Within PBEsol, PdMn7 (space group Fm-3m) is found to have a density of states within about 0.2 eV of the Fermi energy of 1.443 states/eV per atom, a spin polarization P close to the Fermi level of 18.03 % and a largest atomic spin magnetic moment of 1.635 Bohr magnetons.

BaScAgSe3 (space group Cmcm) (keeping the BaYAgSe3 lattice) was studied in GAM, where its calculated lowest direct band-gap energy E_dir equals 1.302 eV.

Within r²SCAN, CuV2O6 (copper(II) metavanadate) (space group P-1) (+1% uniaxial strain parallel to [001]) is found to have a largest atomic spin magnetic moment of 0.664 Bohr magnetons, a strain energy Es of 0.275 meV per atom and a uniaxial normal stress (compression negative) of 0.664 GPa. Experiment gives unstrained CuV2O6 (triclinic, P-1) an ordered moment of 0.7 μB (for Cu, 0 K, powder neutron diffraction with NMR extrapolation).

Hf3ZrN3 (space group R3m) was studied in SevenNet-0 (machine-learned potential), where its lowest optical phonon frequency at Γ (imaginary shown as negative) equals 53.56 cm⁻¹.